Computed values

| Formula | Symmetry | Case | Theory | Remark | Result | experiment |
|---|---|---|---|---|---|---|
| GaIn2P3 | Imm2 | +1.12% shear strain between [010] and [100] | GGA-PBEsol | - | ΔE vs. the undeformed cell 0.230 meV/atom; τ 0.276 GPa | - |
| Au4InP | F-43m | on the lattice of Au4InAs | rSCAN | doubtful | electronic DOS in a window of about ±0.2 eV centered on the Fermi energy 0.388 states/eV per atom | - |
| rock-salt lithium bromide | - | at 15 GPa | LDA | - | theoretical band gap 5.47 eV | LiBr (NaCl structure, Fm-3m) at ambient pressure: band gap 7.6 eV |
| alpha-trimagnesium diantimonide | - | - | GGA-PBEsol | - | volume 25.6 Å^3/atom | volume 26.18 Å³/atom (diffraction) |
| AlGa3In2N6 | Pm | - | GFN1-xTB (tight binding) | - | Voigt–Reuss–Hill shear modulus 41.98 GPa; E_Hill 108.9 GPa; ν_VRH 0.297; empirical Vickers hardness estimate 6.338 GPa; speed of sound (longitudinal, polycrystalline) 5.214 km/s; transverse wave speed c_T in a polycrystalline solid 2.800 km/s | - |
| zinc-blende MgSe | F-43m | - | vdW-DF-cx | - | volume 27.1 Å^3/atom | - |
| N4NbTi2V | C2/m | +3.6% biaxial strain in the (001) plane | GGA-PBEsol | - | theoretical band gap 0.00 eV | - |
| ordered Ta0.5Nb0.5Ru | I4/mmm | at 7.5 GPa | GGA-PBE | - | volume 15.5 Å^3/atom | - |
| shandite-type Ni3S2Sn2 | - | +1% biaxial strain in the (10-10) plane, other dimensions held | GGA-PBEsol | - | average nearest-neighbour interatomic distance 2.322 angstrom; shortest bond length from Sn to its first coordination sphere 2.696 angstrom; longest Sn bond length in the first coordination shell 2.897 angstrom | - |
| ordered ZnS0.5Se0.5 | P-4m2 | - | HSE | - | theoretical E_g (direct) 2.853 eV | - |
| LiMnO4Y | Pnma | - | r²SCAN | - | largest local magnetic moment (spin contribution) 2.670 Bohr magnetons | - |
| ScFe5 | P6/mmm | - | GGA-PBE | - | calculated density 6.756 g/cc; average nearest-neighbour interatomic distance 2.477 angstrom; length of lattice vector a 4.829 angstrom; cell length c 3.946 angstrom; average distance from the Fe site to the atoms in its nearest-neighbour shell 2.415 angstrom | - |
| BaO6PbTi2 | I4mm | - | GLLB-SC | - | harmonic average of the effective mass of holes over crystal directions 1.012 m₀ | - |
| cinnabar (HgS) | P3221 | - | r²SCAN | - | harmonic average of the effective mass of holes over crystal directions 1.041 m₀ | - |
| In2GaAl3N6 | P3m1 | - | PBEsol+D3(BJ) | - | harmonic average of the effective mass of holes over crystal directions 0.513 m₀ | - |
| CoNi2PtSi4 | Pm | -1% biaxial strain in the (001) plane | GFN1-xTB (tight binding) | doubtful: it relaxed to a cell whose proportions differ from the given one's by over 8% | volume 13.8 Å^3/atom | - |